Calculated properties

Formula & Space group & System & Theory & Result & experiment \\
\hline
Ga$_3$BAs$_4$ & P-43m & neutral arsenic-on-boron antisite defect ($\mathrm{As_{B}}$), 32-atom simulation cell, with respect to the elemental phases & SevenNet-0 (machine-learned potential) & E$_{form}$ 0.32 eV & - \\
Pt$_2$GeSi & - & (010) slab, thickness ≈ 12 Å, indices referred to the ordered cell & DFT (PBE) & work function 4.62 eV & - \\
β-gallium selenide & - & atomically thin sheet, 3L & PBE+D3(BJ) & average nearest-neighbor distance 2.460 Å; thickness between the outermost atoms 20.75 Å; average layer spacing d$_{avg}$ 7.971 Å & - \\
scandium aluminate (ScAlO$_3$) & R3c & - & DFT (PBEsol) & ε$_∞$ (isotropic average) 4.242; long-wavelength index of refraction (isotropic average) 2.060; extraordinary minus ordinary refractive index -0.065 & - \\
2H-SiGe & - & (11-20) surface plane, 9.9-Å-thick slab passivated with hydrogen & PBE0@PBE & calculated minimum direct energy gap 3.016 eV & - \\
MgPb & Pmma & (100) surface plane, 16.0 Å slab & DFT (PBE) & work function 3.77 eV & - \\
KRbAu$_2$ & Fm-3m & (110) surface plane, 8.7 Å slab & r2SCAN+rVV10 & calculated minimum direct energy gap 1.274 eV & - \\
half-Heusler titanium nickel tin & F-43m & - & DFT (PBEsol) & lattice parameter along the a axis 5.869 Å; crystal density 7.403 g/cm³; average nearest-neighbor distance 2.541 Å; closest atom–atom distance 2.541 Å & a = 5.931 Å (half-Heusler, synchrotron powder XRD), density = 7.14 g/cm³ (AgAsMg type, powder, X-ray density) \\
ZrSn$_3$Se$_8$ & P-3m1 & - & LAK & orientationally averaged effective hole mass (harmonic average) 0.418 m_0 & - \\
InB$_3$P$_2$Sb$_2$ & R3m & (11-20) surface plane, 7.4 Å slab & r2SCAN meta-GGA & valence band maximum below the vacuum level 5.11 eV & - \\
B2 FeCo & - & - & vdW-DF-cx & near-Fermi-level density of states (DOS, window half-width ≈ 0.2 eV) 0.854 states/eV per atom; average band velocity magnitude at E$_F$ 3.507 10⁵ m/s; near-E$_F$ spin polarization -62.11 %; maximum spin magnetic moment on a single atom 2.720 μB & ordered moment = 2.8 μB (for Fe, ordered alloy, approximate, neutron diffraction and magnetization) \\
In$_8$Se$_4$TeS$_3$ & - & atomically thin sheet & DFT (PBE) & E$_f$ -0.51 eV/atom & - \\